First-principles data

Formula & Symmetry & observed & Method & ΔH$_{f}$ [eV atom⁻¹] \\
\hline
alpha-MoO3 & Pnma & formation enthalpy = -1.955 eV/atom (orthorhombic MoO3 type, 298 K) & BEEF-vdW, with its ensemble's spread & -1.91 \\
Ag3PO4 & P-43n & formation enthalpy = -990 kJ/mol (cubic, 298 K) & HSEsol & -1.17 \\
hexagonal C$_{2}$GeTi$_{3}$ & P6$_{3}$/mmc, #194 & - & RPBE & -0.81 \\
tetragonal Au$_{2}$Sc & I4/mmm, #139 & formation enthalpy = -250.2 kJ/mol (high-temperature direct synthesis calorimetry) & PBE & -0.83 \\
Cu3CdTi4O12 & Im-3 & - & BLYP & -2.14 \\
CrB-type SiY & Cmcm, #63 & formation enthalpy = -0.698 eV/atom (298 K) & rVV10 & -0.77 \\
orthorhombic I$_{3}$Zr & Pmmn, #59 & I3Zr (phase not stated): formation enthalpy = -397.48 kJ/mol (298 K) & LDA & -0.96 \\
tetragonal PbTe$_{3}$Tl$_{4}$ & I4/mcm, #140 & - & B3LYP & -0.42 \\